Simulation summary

formula & space group & system & method & result & experimental value \\
\hline
monoclinic ordered Hf₀.₅Zr₀.₅S₂ & P2₁/m & freestanding sheet, 1 layer thick & vdW-DF & electron affinity (EA) 5.24 eV & - \\
trigonal VMo₃N₄ & P3̄m1 & Bᵢ×, simulation box of 32 atoms & vdW-DF-C09 & density of states within about 0.4 eV of the Fermi energy 0.464 states/eV per atom & - \\
rhombohedral Mg₂TiGeO₆ & R3 & - & DFT-r2SCAN & formation enthalpy -2.77 eV/atom & - \\
SiO2 & I-4 & (110) surface, 6.3 Å film & PBE+D3(BJ) & electron affinity (EA) 4.74 eV & SiO2 (amorphous): electron affinity 0.9 eV (298 K) \\
CdBiO2Cl & P21/m & - & DFT (LDA) & volume 18.1 Å3/atom & volume 18.65 Å³/atom (293 K, diffraction) \\
trigonal ordered Mg₀.₅Cd₀.₅Se(112̄0) slab & P3m1 & 8.6 Å thin film & DFT (LDA) & electron affinity (EA) 4.30 eV & - \\
monoclinic ordered Hf₀.₇₅Zr₀.₂₅SiC₂ & Cm & - & DFT-PBEsol & hole effective mass (harmonic mean over directions) 1.506 m₀; ΔH_mix relative to HfSiC₂ (Cm) and ZrSiC₂ (Cm) -3.488 meV/atom & - \\
tetragonal tungsten disilicide(110) slab & I4/mmm & 11.3 Å thin film & optB88-vdW & calculated bandgap 0.00 eV & WSi2 (hexagonal, P6222): band gap 0.4 eV (film, thermal gap from intrinsic region above 800 K, metastable phase, sheet resistivity vs temperature) \\